Simulation summary

Experimentally, NaNbO3 (R-3) has a volume of 12.83 Å³/atom (diffraction).
Task: estimate the r²SCAN result for ilmenite-type NaNbO3 (R-3).
Answer: volume 13 Å³ per atom

Task: estimate the r²SCAN+rVV10 result for rhombohedral RbSmTe2 (R-3m).
Answer: volume 38 Å³ per atom

In experiments on SSc (Fm-3m), the volume is 17.23 Å³/atom (diffraction).
Task: estimate the r²SCAN result for hexagonal SSc (P-6m2).
Answer: volume 18 Å³ per atom

Q: What does r²SCAN+rVV10 give for Li5InO4 (I-42m)?
A: The energy of formation is -1.9 eV per atom.

Q: What does an independent-particle absorption spectrum (r²SCAN, shifted to HSE06's gap) give for hexagonal FSY (P63/mmc)?
A: The birefringence at 589 nm is 0.082, the refractive index at 589 nm is 2.16 and the theoretical height of the onset of absorption above the band gap is 0.79 eV.

Experimentally, Na2BeF4 (orthorhombic, Pnma) has a density of 2.47 g/cm³ (298 K).
Q: What does r²SCAN+rVV10 give for Na2BeF4 (R-3)?
A: The density is 2.50 g/cm³, the energy above competing phases is 35 meV/atom and the cohesive energy is 4.62 eV/atom.

Task: estimate the GGA-PBE result for tetragonal InLa2Ru (P4/mmm).
Answer: volume 27 Å³ per atom

Q: What does PBEsol with the coupling to phonons give for NbMoCo (Fmmm)?
A: The Sommerfeld coefficient γ is 12.06 mJ/(mol K²).

Q: What does HSE06+D3 give for triclinic Ba3H4N2O6 (P-1)?
A: The volume is 13 Å³ per atom.

Q: What does r²SCAN, for the best-conducting or the mean polarisation give for hexagonal B4HfMg (P6/mmm)?
A: The photon energy at which transitions between bands give an ε2 of 1 for the best-conducting or the mean polarisation is 0.81 eV.

Task: estimate the a learned potential, on a structure that the potential relaxed and DFT didn't result for GeIr2S3 (Pc).
Answer: volume by a learned potential, on a structure that it relaxed and DFT didn't 15.50 Å³ per atom, formation energy by a learned potential, on a structure that it relaxed and DFT didn't -0.504 eV per atom and energy above rivals by a learned potential, on a structure that it relaxed and DFT didn't 21 meV per atom

In experiments on CrS2Tl (phase not stated), the saturation moment per atom is 0.497 μB (powder, 3 K).
Task: estimate the HSE06+D3 result for rhombohedral CrS2Tl (R3m).
Answer: net moment 0.8 μB per atom

Task: estimate the r²SCAN, of the electrons alone, at long wavelengths result for trigonal LiS2Sc (P-3m1).
Answer: birefringence 0.326 and refractive index 2.519

Q: What does r²SCAN give for monoclinic N2Te3Y4 (C2/m)?
A: The theoretical Kane energy of the transition across the least direct gap is 0.06 eV and the theoretical height of the onset of absorption above the band gap is 0.46 eV.

Task: estimate the r²SCAN+rVV10 result for trigonal I4MgPbSb2 (P3m1).
Answer: volume 37 Å³ per atom

Task: estimate the r²SCAN+rVV10 result for trigonal C6PSr2 (P-3m1).
Answer: energy of formation -0.5 eV per atom

Task: estimate the r²SCAN, for the best-conducting or the mean polarisation result for tetragonal AlGaMg (I41/amd).
Answer: energy of the lowest plasmon for the best-conducting or the mean polarisation 14.23 eV

Task: estimate the r²SCAN result for Mg2PtZn (Fm-3m).
Answer: net moment 0.0 μB per atom

In the lab, KBrO3 (R3m) shows a density of 3.27 g/cm³.
Task: estimate the r²SCAN result for KBrO3 (R3m).
Answer: density 3.28 g/cm³, energy above competing phases 145 meV/atom and cohesive energy 2.81 eV/atom

Task: estimate the HSE result for orthorhombic BeCaI4 (Pmn21).
Answer: theoretical band gap 4.3 eV

Q: What does r²SCAN with independent particles and HSE06's gap, at long wavelengths give for BaYAuTe3 (Cmcm) (gap: HSE06, wavelength: 589, thickness: 500)?
A: The long-wave refractive index by independent particles is 2.93 and the long-wave birefringence by independent particles is 0.099.

Q: What does PBE, from the Fermi surface give for rhombohedral GaO2Pd (R-3m)?
A: The mean plasma frequency is 3.65 eV.

Task: estimate the r²SCAN result for hexagonal BNaO4Ti (P-6c2).
Answer: net moment 0.0 μB per atom

Q: What does r²SCAN, from the optical spectrum give for orthorhombic AgS2 (Pnnm)?
A: The plasma energy of the free electrons is 4.80 eV.